At the PET-OMat-S+D3(BJ) (machine-learned potential) level, wurtzite AlAs shows a volume of 23 Å³/atom. Experiment gives AlAs (F-43m) a volume of 22.67 Å³/atom (diffraction). According to PBE+D3(BJ), rhombohedral F1 N1 Sr2 (R3̄m) has a volume of 19 Å³/atom.